ScLa3O6 [R3]; PBEsol; E_form -3.5 eV/atom
ZnO (zinc monoxide) [F-43m], neutral oxygen vacancy defect, supercell size: 32 atoms, chemical potential limit: O-rich; PBE; formation enthalpy 3.7 eV
ordered In1.5Al0.5O3 [R3], germanium substituting for indium (site 1 of 3), site fraction 1/12; LDA (remark: doubtful: it includes the strain energy of another functional's geometry); substitutional energy 1.2 eV
TaTlS3 (010) surface [Pnma], film 6.9 angstroms in thickness; r2SCAN; electron affinity χ 4.0 eV
4H-zinc monosulfide [P63mc]; PBE; lattice constant a 3.846 angstrom; cell parameter along the c axis 12.59 angstrom [observed: a = 3.81, c = 12.45 Å (4H)]
AuCu5 [P2/m], (001) surface, 6.4 Å film; PBE; mean NN distance 2.590 angstrom; slab thickness d between the centres of the outermost atoms 4.389 angstrom; minimum nearest-neighbour distance 2.570 angstrom
Hf4C3N [Pm-3m], selenium substituting for carbon, site fraction 1/12; PBEsol (remark: doubtful); substitutional energy 2.0 eV
CsRbGa2S4 [C2], (100) surface, 17.7 Å film; PBE+D4; IP 4.8 eV
costibite CoSbS [Pmn21], (100) surface, 3.6 Å film; r2SCAN; IP 4.9 eV
PbAg4SrO4 [C2], chlorine substituting for oxygen (3-fold site), site fraction 1/12; r2SCAN+rVV10 (remark: doubtful: it includes the strain energy of another functional's geometry); substitutional energy 1.5 eV
AlInO3 (11-20) surface [R3c], film 7.7 angstroms in thickness; LDA; surface energy per unit area 1.6 J m-2
ordered AlP0.25As0.75 [Pmm2], neutral arsenic on the aluminum site (next to 2 As and 2 P), supercell size: 32 atoms, reference: pure elements; revPBE+D3(BJ) (remark: doubtful: it includes the strain energy of another functional's geometry); formation enthalpy 2.3 eV
ordered CdS0.25Se0.75 [Cm], neutral cadmium vacancy defect (site 1 of 4), supercell size: 32 atoms, reference: pure elements; PBEsol; formation enthalpy 3.4 eV
AlIn5P2As4 [Pm], silicon substituting for arsenic (site 2 of 4), site fraction 1/8; WC (remark: doubtful: it includes the strain energy of another functional's geometry); substitutional energy 1.4 eV
AuScGe (10-10) surface [P63mc], film 11.2 angstroms in thickness; r2SCAN (remark: doubtful: it includes the strain energy of another functional's geometry); surface energy per unit area 1.5 J m-2
ordered In0.5Ga0.5Sb (11-20) surface [P3m1], film 9.1 angstroms in thickness; LDA; IP 5.0 eV
wurtzite zinc monoselenide (10-10) surface, film 6.9 angstroms in thickness; LDA; IP 5.7 eV [observed: ZnSe (F-43m): ionisation energy 6.82 eV (vacuum-cleaved surface)]
SnPb4S2Te3 [R-3m]; BLYP (remark: doubtful); hole conductivity effective mass (directional harmonic mean) 0.114 m_e
ordered CsCl0.75Br0.25 [Pmmm]; LDA; lattice constant a 4.021 angstrom; unit-cell parameter b 5.696 angstrom; cell parameter along the c axis 11.36 angstrom
B2S2Te [I41md], tin substituting for boron, site fraction 1/12; PBE; lattice constant a 6.370 angstrom; cell parameter along the c axis 9.192 angstrom; doped-site bond distance d_avg, averaged over the 3 nearest neighbours 2.632 angstrom; relative change in volume per atom 8.948 %
ordered Ga0.5Al0.5Sb (010) surface [Cm], film 11.2 angstroms in thickness; LDA; density of electronic states g(E) within roughly 0.2 eV on either side of the Fermi level 0.291 states/eV per atom
Ba2S3 [I41md]; WC (remark: doubtful: it includes the strain energy of another functional's geometry); E_form -1.7 eV/atom
TiW [P21/m], (001) surface, 5.1 Å film; PBE; electron work function 2.7 eV
K2MnS2 [Ibam], Br substituting for S, 25% Br; PBEsol; lattice constant a 7.138 angstrom; unit-cell parameter b 12.60 angstrom; cell parameter along the c axis 6.037 angstrom; doped-site bond distance d_avg, averaged over the 2 nearest neighbours 2.895 angstrom; relative change in volume per atom 3.097 %
CdCl2 [R-3m], sheet, 4 layers; HSE06@PBE; calculated Eg 4.9 eV [observed: bulk CdCl2 (R-3m): band gap 6.4 eV (single crystal, near-normal-incidence reflectance)]
Nb2Al (11-20) surface [P63/mmc], film 4.6 angstroms in thickness; PBEsol; mean NN distance 2.674 angstrom; slab thickness d between the centres of the outermost atoms 2.847 angstrom; minimum nearest-neighbour distance 2.658 angstrom
hcp elemental rhodium (0001) surface, film 8.7 angstroms in thickness; WC (remark: doubtful: it includes the strain energy of another functional's geometry); surface energy per unit area 2.3 J m-2
ordered SrZr0.5Ti0.5O3 [I4/m]; rigid-ion Morse (force field); volume per atom 13 A^3/atom
Ag3Hg (111) surface [Pm-3m], film 4.7 angstroms in thickness; PBE (remark: doubtful: it includes the strain energy of another functional's geometry); surface energy per unit area 0.4 J m-2
YLuCl6, sheet; PBEsol; electron affinity χ 3.2 eV
ordered GeTe0.5Se0.5 [Pmc21]; GLLB-SC (remark: doubtful); me* 0.26 m_e
In4Au [Ccce]; PBE; lattice constant a 6.399 angstrom; unit-cell parameter b 12.35 angstrom; cell parameter along the c axis 6.510 angstrom; mass density 8.470 g cm⁻³; mean NN distance 2.894 angstrom; minimum nearest-neighbour distance 2.894 angstrom